When HgSnS3 (space group No. 11) is calculated with HSE06 hybrid DFT, the theoretical smallest direct band-gap energy E_g,dir is 1.21 eV. We ran r2SCAN meta-GGA on CsNaHfTe3 (space group No. 63) and found that its mass per unit volume is 5.59 g cm⁻³, its decomposition energy ΔE_d (compound minus competing phases) is 141 meV/atom and its cohesive energy is 3.54 eV/atom. When MnZn2 (space group No. 141) is calculated with r2SCAN meta-GGA, the net spin moment is 0.00 μ_B/atom. We ran r²SCAN+rVV10 on Co2Ga2Ge (space group No. 164) and found that its spin polarization P of the electric current (P < 0 for minority spin) is 0.00 %, its rms electron velocity at the Fermi level is 4.37 10⁵ m/s, its minimum plasma frequency over all directions is 3.81 eV, its ρ_0λ is 10.0 10⁻¹⁶ Ω m², its resistivity × electron MFP, best axis is 8.5 10⁻¹⁶ Ω m² and its worst-axis ρλ product is 15.6 10⁻¹⁶ Ω m². When the (111) facet of CuAl2-type Ta2Ni (NSP calculation) is calculated with r2SCAN meta-GGA, the vacuum work function is 4.23 eV. We ran HSEsol on Cs3MnF7 (space group No. 127) and found that its volume is 19.3 Å³ per atom. When Cs3MnF7 (P4/mbm) is measured, the volume is 19.84 Å³/atom (diffraction). When L10 FePd (space group No. 123) is calculated with r2SCAN meta-GGA, the a* minus b* in the CIE L*a*b* colour space is -2.5. We ran rev-vdW-DF2 on laitakarite (Bi4Se3) (space group R-3m) and found that its E_form is -0.27 eV/atom. We ran r2SCAN meta-GGA on MgMo2O4 (space group No. 216) (temperature: 300) and found that its phonon thermal conductivity along the c axis at room temperature from r2SCAN Boltzmann transport calculations is 11.12 W/(m·K). We ran r2SCAN meta-GGA on the (311) facet of Heusler Ni2NbGa (space group No. 225) (NSP calculation) and found that its vacuum work function is 4.46 eV. When 1T-ZrSe2 is calculated with r²SCAN+D4, the mass per unit volume is 5.29 g cm⁻³ and the decomposition energy ΔE_d (compound minus competing phases) is -134 meV/atom. Experimentally, it has a density of 5.48 g/cm³ (hexagonal). When MgCdTe2 (space group No. 160) is calculated with r2SCAN meta-GGA, the theoretical smallest direct band-gap energy E_g,dir is 1.84 eV. When Na3B3As2O9 (space group P21/c) is calculated with r²SCANh, the optical dielectric constant is 2.87, the frequency of the softest optical mode at the Brillouin-zone center is 33 cm⁻¹ and the highest optical phonon frequency for q → 0 including the nonanalytic term is 1566 cm⁻¹. When LaSc4Pd5 (space group No. 123) is calculated with DFT (PBEsol), the minimum eigenvalue of the electron-phonon resistivity tensor ρ_e-ph at room temperature is 13.90 μΩ·cm, the maximum-to-minimum directional resistivity ratio is 4.87, the electron-phonon resistivity at 77 K in the Ziman approximation is 3.87 μΩ·cm, the temperature coefficient of resistivity (TCR) due to electron-phonon scattering at room temperature is 0.347 % per K, the τ_Drude(300 K) is 11.2 fs and the plasma frequency (PBEsol) is 4.80 eV. We ran r2SCAN meta-GGA on Sr4Zn (space group No. 63) and found that its modulus of rigidity is 7 GPa and its Young's modulus is 18 GPa. When the (20-21) facet of DyFe4Be (space group No. 191) is calculated with r2SCAN meta-GGA, the surface energy per unit area is 2.05 J/m^2.